{"formula": "AgNa2I2Cl", "sg": "No. 71", "xc": "LDA (VWN)", "theoretical band gap [eV]": 1.75}
{"formula": "ZrHg3Se2Cl6", "sg": "No. 14", "xc": "HSE06+D3(BJ)", "theoretical largest eigenvalue gap in the neighborhood of the Fermi level [eV]": 3.645, "theoretical occupied-unoccupied gap [eV]": 3.645}
{"formula": "Mn2Ca2O2SSe", "sg": "No. 1", "case": "neutral O vacancy (V(O)) (site 2 of 2), cell size N_atoms = 32", "xc": "PBEsol+DMFT", "long-time d-shell moment in the paramagnet (maximum over sites) [Bohr magnetons]": 4.831, "largest instantaneous d-shell magnetic moment [Bohr magnetons]": 4.849}
{"formula": "Nb2V2B3", "sg": "C2/m", "xc": "DFT-PBEsol", "cell volume per atom [Å³ per atom]": 12.0}
{"formula": "ZnZr2Y(110) surface", "sg": "No. 99", "case": "7.0 Å thin film", "xc": "PET-OMat-S (machine-learned potential)", "γ_surf [J m-2]": 1.07}
{"formula": "Pd9CoFe2", "sg": "No. 123", "case": "Ni substitutional on Co (Ni(Co)), 1 of 4 replaced", "xc": "r2SCAN+rVV10", "substitution energy [eV]": -0.15}
{"formula": "ZnSrO2", "sg": "No. 152", "xc": "DFT-HSE06", "ΔE_f [eV atom⁻¹]": -2.14}
{"formula": "MgTiZn2", "sg": "Fm-3m", "case": "(110) surface, 6.7 Å film", "xc": "DFT-r2SCAN", "workfunction [eV]": 4.45}
{"formula": "La2MoO6", "sg": "P21/c", "case": "Nb substituting for Mo, 1 in 4", "xc": "PBEsol0", "theoretical largest eigenvalue gap in the neighborhood of the Fermi level [eV]": 2.999, "theoretical occupied-unoccupied gap [eV]": 1.549, "total spin magnetic moment of the cell [Bohr magnetons]": 1, "maximum atom-resolved spin moment [Bohr magnetons]": 0.290, "experiment": "undoped La2MoO6 (I-42m): band gap = 3.65 eV (powder, absorption edge from reflection spectrum)"}
{"formula": "HfN", "sg": "No. 194", "case": "neutral C interstitial (C(i)), nitrogen-rich, 36 atoms/cell", "xc": "DFT-r2SCAN", "formation energy E_f [eV]": 4.61}
{"formula": "WNiO4", "sg": "No. 13", "case": "Pb substitutional on Ni (Pb(Ni)), 1 of 4 replaced", "xc": "HISS", "remark": "not the ground state", "theoretical largest eigenvalue gap in the neighborhood of the Fermi level [eV]": 3.283, "theoretical occupied-unoccupied gap [eV]": 3.283, "total spin magnetic moment of the cell [Bohr magnetons]": 6, "maximum atom-resolved spin moment [Bohr magnetons]": 1.805, "experiment": "undoped WNiO4 (wolframite, P2/c): band gap = 2.97 eV"}
{"formula": "VMnTlCl6(11-20) surface", "sg": "No. 149", "case": "9.5 Å thin film", "xc": "DFT-HSE06", "VBM depth below vacuum [eV]": 7.35}
{"formula": "CuRhF6", "sg": "R-3", "xc": "PBEsol+SOC", "maximum atom-resolved spin moment [Bohr magnetons]": 0.787, "largest single-atom μ_orb (magnitude) [Bohr magnetons]": 0.086}
{"formula": "InAgLaSr", "sg": "No. 216", "xc": "DFT-PBEsol", "stiffness matrix element C44 [GPa]": 27.22, "ν (Hill average)": 0.323, "polycrystalline P-wave velocity [km/s]": 3.259, "transverse sound velocity v_t of the polycrystalline aggregate [km/s]": 1.668, "Debye temperature derived from elastic moduli [K]": 181.0}
{"formula": "Ga2Ru2Sc", "sg": "No. 127", "case": "neutral Sc vacancy (V(Sc)), relative to the pure elements, supercell of 30 atoms", "xc": "DFT-HSE06", "remark": "doubtful: it includes the strain energy of another functional's geometry", "formation energy E_f [eV]": -0.08}
{"formula": "CuSiO3", "sg": "No. 51", "xc": "HSE06+D3(BJ)", "remark": "not the ground state", "theoretical occupied-unoccupied gap [eV]": 3.814, "maximum atom-resolved spin moment [Bohr magnetons]": 0.777}